Computed values

Formula, Symmetry, System, Method, Remark, Result, experiment
SiTiW, "P3m1, no. 156", -, GGA-PBEsol, -, volume 15.6 Å^3/atom, -
MgHgS2, P-4m2, -, MS2, -, formation enthalpy -0.88 eV per atom, -
YAl2Si2, P-3m1, -, r²SCAN, -, average DOS within approximately ±0.2 eV of the Fermi level 0.306 states/eV per atom; isotropically averaged Drude plasma energy 4.728 eV; in-plane Drude plasma frequency 5.676 eV; Drude ħω_p (c-axis component) 1.619 eV; direction-averaged ρλ 17.65 10⁻¹⁶ Ω m²; (ρλ)_ab 12.47 10⁻¹⁶ Ω m², -
PbS₂Zn, "P4̄m2, no. 115", at the lattice parameters of CdZnS₂, r²SCAN, -, hole effective mass (harmonic mean over directions) 0.423 m_0, -
zinc-blende BeS, "F4̄3m, no. 216", -, MACE-MPA-0 (machine-learned potential), -, volume 14.4 Å^3/atom, -
ordered MgS₀.₅Se₀.₅, "P3m1, no. 156", -, GGA-PBEsol, -, "wavenumber of the lowest-lying optical phonon at the Brillouin zone centre (negative if imaginary) 69.44 cm-1; lattice thermal conductivity (κxx + κyy + κzz)/3 at 300 K 14.15 W m⁻¹ K⁻¹; κL (⊥ c, 300 K) 15.44 W m⁻¹ K⁻¹; c-axis component of the lattice thermal conductivity tensor at 300 K 11.59 W m⁻¹ K⁻¹; κl,avg (300 K, no isotope scattering) 14.94 W m⁻¹ K⁻¹", -
AlAsBN, "R3m, no. 160", uniaxially strained by -3% along [0001], GGA-PBEsol, -, elastic stiffness constant C33 381.5 GPa; elastic stiffness constant C44 73.38 GPa; strain energy 12.25 meV atom⁻¹; longitudinal stress in uniaxial tension (+) or compression (−) -10.69 GPa; νH 0.240; longitudinal wave velocity of the polycrystalline aggregate 8.378 km s⁻¹, -
Cl₃CsZn, "Pm3̄m, no. 221", -, PBEsol+D3, -, bulk elastic modulus 44 GPa, -
Al2PAs, P3m1, +1.2% biaxial strain in the (0001) plane, HSE, -, calculated electronic band gap 2.42 eV, -
MoN₄Nb₂Zr, "P6̄m2, no. 187", -, GGA-PBEsol, without LO-TO splitting, highest-frequency Γ mode without LO–TO splitting 652 cm-1, -
CSTi₂, "P6₃/mmc, no. 194", at 10 GPa, LDA, -, average DOS within approximately ±0.2 eV of the Fermi level 0.226 states/eV per atom, -
TlSe-type InS₂Tl, -, -, r²SCAN, -, volume 26.1 Å^3/atom, InS2Tl (P63/mmc): volume 23.43 Å³/atom (diffraction)
LiMg, "P4/mmm, no. 123", (1+1) SL, PW91, -, average DOS within approximately ±0.4 eV of the Fermi level 0.413 states/eV per atom; isotropically averaged Drude plasma energy 6.983 eV; in-plane Drude plasma frequency 6.962 eV; Drude ħω_p (c-axis component) 7.025 eV; direction-averaged ρλ 9.868 10⁻¹⁶ Ω m²; (ρλ)_ab 9.967 10⁻¹⁶ Ω m², -
zinc-blende CdSe, "F4̄3m, no. 216", +2.4% isotropic strain within the (001) plane, GGA-PBEsol, -, volume 28.5 Å^3/atom, unstrained CdSe (P63mc): volume 28.05 Å³/atom (diffraction)
TeZn, "F4̄3m, no. 216", at 4.5 GPa, PET-OMAD-S (machine-learned potential), -, Hill-averaged shear modulus GH 22.88 GPa; VRH Young's modulus 61.92 GPa; elastic stiffness constant C11 88.36 GPa; elastic stiffness constant C12 61.11 GPa; elastic stiffness constant C44 32.38 GPa; νH 0.353, "TeZn (F-43m) at ambient pressure: shear modulus 23.4 GPa, Young's modulus 61.1 GPa, C11 71.3 GPa (300 K), Poisson's ratio 0.3 (isotropic average of measured elastic constants); TeZn (cubic, F-43m) at ambient pressure: C44 31.15 GPa (single crystal, 298 K); TeZn (zincblende, F-43m) at ambient pressure: C12 40.8 GPa (298 K)"
Al, "Fm3̄m, no. 225", -, r²SCAN, -, average DOS within approximately ±0.4 eV of the Fermi level 0.361 states/eV per atom; isotropically averaged Drude plasma energy 12.34 eV; direction-averaged ρλ 5.358 10⁻¹⁶ Ω m², "plasma energy 15.3 eV (Drude fit to optical data), product of resistivity and mean free path 7.6 10⁻¹⁶ Ω m² (single crystal, by Fuchs' model, residual resistivity against thickness)"